Computed values

MgScZn3 in Cmcm, (001) surface, 8.7 Å film | OFR2 | electronic density of states near the Fermi level (within about 0.2 eV): 0.757 states/eV per atom
CaSnO<sub>3</sub> in Pnma, No. 62, (100) surface, thickness t = 11.4 Å | r²SCAN+rVV10 | VBM depth below vacuum: 6.55 eV; vs lab value: CaSnO3 (Pnma): ionisation energy 8.305 eV (film, 12 nm, in situ UPS)
beta-InSe, Co substituting for Se (Co<sub>Se</sub>), Co doping level: 25% | HSE06 | computed occupied-unoccupied gap: 0.000 eV
Cd₆SSeTe₄ in P3m1 | r2SCAN | computed widest band gap in the vicinity of the Fermi level: 0.700 eV | computed occupied-unoccupied gap: 0.700 eV
Ta<sub>4</sub>Re<sub>3</sub>Ir in Pmmm, No. 47 | TPSS | computed E<sub>g</sub>: 0.00 eV
FrRb<sub>2</sub>Br<sub>3</sub> in P-3m1, No. 164, neutral Br vacancy (V<sub>Br</sub>) (next to 3 Fr and 3 Rb), supercell size: 24 atoms | r2SCAN | computed widest band gap in the vicinity of the Fermi level: 3.792 eV | computed occupied-unoccupied gap: 0.182 eV
Hf<sub>5</sub>VC<sub>2</sub>N<sub>4</sub> in P3m1, No. 156, neutral N-on-C antisite (N<sub>C</sub>) (next to 3 Hf and 3 V), supercell size: 48 atoms | r2SCAN (remark: doubtful: the cells may differ in a second way, such as a distortion that only some of them made, so their differences needn't come from the stated change) | electronic density of states near the Fermi level (within about 0.4 eV): 0.273 states/eV per atom
Ti<sub>6</sub>NO<sub>2</sub> in P-31m, No. 162 | MACE-MPA-0 (machine-learned potential) | lowest optical-branch frequency at the BZ center (negative for an imaginary mode): 141.9 cm^-1
Fe<sub>2</sub>CoGe in F-43m, No. 216, Zr substituting for Co (Zr<sub>Co</sub>), 1-in-8 replacement | r2SCAN (remark: doubtful) | M<sub>tot</sub> per cell: 46.74 μ_B
Pb4SnSe2Te3 in Cm, (010) surface, 8.9 Å film | HSEsol | E<sub>vac</sub> − E<sub>CBM</sub>: 3.61 eV
Ni<sub>3</sub>C in P6<sub>3</sub>22, No. 182, Cu substituting for Ni (Cu<sub>Ni</sub>), 1-in-18 replacement | LDA | electronic density of states near the Fermi level (within about 0.4 eV): 0.643 states/eV per atom
Sr<sub>2</sub>PtAl in R3m, No. 160 | MACE-MPA-0 (machine-learned potential) (remark: without LO-TO splitting) | highest-frequency Γ mode without LO–TO splitting: 272 cm^-1
MoAl2 in Cmcm, neutral Al-on-Mo antisite, 36-atom cell, Al-rich | r2SCAN | formation enthalpy: 0.42 eV
Na2PdH6 in Fm-3m, (111) surface, 8.3 Å film | HSE06+BSE (remark: doubtful: the result may have an error that comes from the set-up or the analysis) | lowest optically allowed excitonic transition energy: 3.666 eV
Sc<sub>2</sub>S<sub>2</sub>Se in Immm, No. 71, (100) surface, thickness t = 7.4 Å | HSE12s | computed smallest valence-to-conduction band gap at the same k-point: 2.218 eV
Pd<sub>8</sub>Te in I4/mmm, No. 139, (100) surface, thickness t = 8.3 Å | HSE06 (remark: doubtful: it includes the strain energy of another functional's geometry) | surface energy: 1.41 J/m^2
InAu<sub>2</sub>Sb in P4/mmm, No. 123, (110) surface, thickness t = 5.6 Å | rev-vdW-DF2 | vacuum work function: 4.57 eV
Ag<sub>9</sub>In<sub>2</sub>Ga in P4/mmm, No. 123, neutral In vacancy (V<sub>In</sub>), supercell size: 24 atoms | r2SCAN | average outward breathing displacement of the defect's nearest neighbours: -0.040 Å | maximum displacement of a host atom from its unrelaxed position: 0.069 Å
Ti6InBi in Amm2, neutral Bi vacancy, 32-atom cell, from the pure elements | HSE06 (remark: doubtful: it includes the strain energy of another functional's geometry) | formation enthalpy: 3.94 eV
wurtzite-stannite Cu<sub>2</sub>ZnSiS<sub>4</sub>, W substituting for Si (W<sub>Si</sub>), 1-in-4 replacement | GW (G0W0 from r²SCAN) | computed widest band gap in the vicinity of the Fermi level: 1.264 eV | computed occupied-unoccupied gap: 1.264 eV; vs lab value: undoped Cu2ZnSiS4 (orthorhombic, wurtzite-derived, Pmn21): band gap 3.25 eV
RhAg<sub>7</sub> in Fm-3m, No. 225, Zn substituting for Ag (Zn<sub>Ag</sub>) (next to 12 Ag), Zn doping level: 14.3% | SOGGA | electronic density of states near the Fermi level (within about 0.4 eV): 0.402 states/eV per atom
YRhZn, film, in (10-10) orientation,, thickness: approx. 12 Å, indexing: ordered cell, substitution: Ir for outermost Rh | HISS+SOC | electronic density of states near the Fermi level (within about 0.2 eV): 0.279 states/eV per atom
SrNiTeO<sub>6</sub> in P312, No. 149 | SevenNet-0 (machine-learned potential) (remark: without LO-TO splitting) | highest-frequency Γ mode without LO–TO splitting: 623 cm^-1
ordered Zr<sub>0.5</sub>Ti<sub>1.5</sub>Ge in I4mm, No. 107, (100) surface, thickness t = 3.7 Å | PET-MAD-S 1.6 (machine-learned potential) | surface energy: 2.10 J/m^2
Ca<sub>3</sub>Ga<sub>2</sub>O<sub>6</sub> in I4/mmm, No. 139, (101) surface, thickness t = 7.4 Å | HSE06 | computed smallest valence-to-conduction band gap at the same k-point: 3.724 eV
Mn<sub>4</sub>GeS<sub>8</sub> in F-43m, No. 216, (001) surface, thickness t = 4.6 Å | r2SCAN | vacuum work function: 5.43 eV
Ti<sub>2</sub>WPd<sub>3</sub>Ge<sub>3</sub> in Amm2, No. 38, neutral Ge vacancy (V<sub>Ge</sub>) (next to 6 Pd, 2 Ti and 1 W), supercell size: 36 atoms | r2SCAN | average outward breathing displacement of the defect's nearest neighbours: -0.164 Å | maximum displacement of a host atom from its unrelaxed position: 0.363 Å
EuZnSbF, film, in (100) orientation,, approximately 8 Å thick, with As on the outermost Sb sites | PBEsol | VBM depth below vacuum: 2.59 eV
laurionite-type SrHOI, (010) surface, thickness t = 4.2 Å | PBEsol+D3(BJ) | VBM depth below vacuum: 5.86 eV
BaAgTeF in P4/nmm, No. 129, Mn substituting for Ag (Mn<sub>Ag</sub>), 1-in-8 replacement | HSE06 (remark: doubtful: it includes the strain energy of another functional's geometry) | ΔE<sub>sub</sub>: 0.97 eV
Cu<sub>3</sub>Ge in Pm-3m, No. 221, (111) surface, thickness t = 14.8 Å | PBEsol | electronic density of states near the Fermi level (within about 0.2 eV): 0.328 states/eV per atom
SrPtZn in Pnma, Pd substituting for Pt, 1 in 8 | BEEF-vdW (remark: doubtful: it includes the strain energy of another functional's geometry) | ΔE<sub>sub</sub>: 0.44 eV